Simulation summary

## Y2MnNiO6 (space group P-6m2), 1:1 superlattice
LDA results
largest atomic spin magnetic moment: 3.303 μB
experiment: Y2MnNiO6 (P21/c): ordered moment = 3.12 μB (for Mn, 10 K, neutron powder diffraction)

## ordered KCl0.5I0.25Br0.25 (space group P2/m), 1:1 superlattice
PBEsol+D3(BJ) results
enthalpy of formation: -2.01 eV/atom

## NiPdGe2 (space group P21/m), 1 + 1 superlattice
MACE-MPA-0 (machine-learned potential) results
cell volume per atom: 15.1 Å3/atom

## BAlSb2 (space group P3m1)
GGA-PBEsol results
cell volume per atom: 23.2 Å3/atom

## VGeSe4 (space group P-3m1), 1:1 superlattice
LDA results
remark: doubtful: the average over energy may be far from the value at the Fermi level itself, and can even change the other way
mean density of states in a window of roughly ±0.4 eV centred on E_F: 0.575 states/eV per atom

## NaAgAu2O2 (space group Cmme), 2:2 superlattice
HSE06@PBE results
computed band gap: 2.04 eV

## BaAsBr (space group Cc)
LDA results
computed band gap: 0.00 eV

## Ga2AlInN2As2 (space group P3m1), 1 + 1 superlattice
WC results
enthalpy of formation: -0.04 eV/atom

## ZrTiCl2F2 (space group P-6m2), 1 + 1 superlattice
GGA-PBEsol results
remark: doubtful: it includes the strain energy of another functional's geometry
enthalpy of formation: -1.88 eV/atom

## ordered AlSe0.5S0.5, 2D form, parallel bilayer, Se-on-S stacking
PW91 results
remark: doubtful
conduction band minimum below the vacuum level: 4.18 eV

## Cs2Se (space group Fm-3m)
GGA-PBE results
cell volume per atom: 51.3 Å3/atom

## PbGeSe2Te, 2D form, parallel bilayer, Se-on-Pb stacking
LDA results
mean density of states in a window of roughly ±0.2 eV centred on E_F: 0.677 states/eV per atom

## TaSe2, sheet, two layers, turned 180°, Se over Ta
PBE+D3(BJ) results
lattice parameter along the a axis: 3.431 Å
mean NN distance: 2.598 Å
z_max − z_min of the atomic positions: 9.732 Å
center-to-center interlayer distance: 6.363 Å

## BiSbSTe2, 2D form, two monolayers in the same orientation, tellurium above tellurium
PBE+D3 results
computed band gap: 0.65 eV

## WSe2, 2D form, 180°-twisted bilayer, Se-on-Se stacking
HSE06@PBE results
ionization potential (IP): 5.29 eV

## NiPt2 (space group Fm-3m)
LAK results
magnetization M: 0.73 μB/atom

## ZrSSe, 2D form, 2L, θ = 180°, S atop Zr
HSEsol results
computed band gap: 1.12 eV

## Cu2In5Sn (space group P4mm)
PET-MAD-S 1.6 (machine-learned potential) results
enthalpy of formation: 0.08 eV/atom

## Mo3Ir (space group Pm-3n)
PET-MAD-S 1.6 (machine-learned potential) results
enthalpy of formation: -0.09 eV/atom

## ordered Al0.25In0.25Ga0.5Sb0.25As0.75 (space group R3m), 1:1 superlattice
SevenNet-0+D3(BJ) (machine-learned potential) results
enthalpy of formation: -0.22 eV/atom

## rhombohedral LaAlO3 (space group R-3c)
GGA-PBEsol results
enthalpy of formation: -3.45 eV/atom
experiment: formation enthalpy = -3588 kJ/mol for La2Al2O6 (298 K)

## GaS, 2D form, two monolayers stacked with a 180° twist, sulfur over hollow sites
optB88-vdW results
ionization potential (IP): 5.93 eV

## Zn4TeSSe2 (space group P3m1), 2 + 2 superlattice
PBE+D3 results
directionally averaged hole effective mass (harmonic mean): 0.266 m_0

## CdF2, sheet, two layers, turned 180°, F over Cd
LDA results
remark: doubtful
conduction band minimum below the vacuum level: 5.80 eV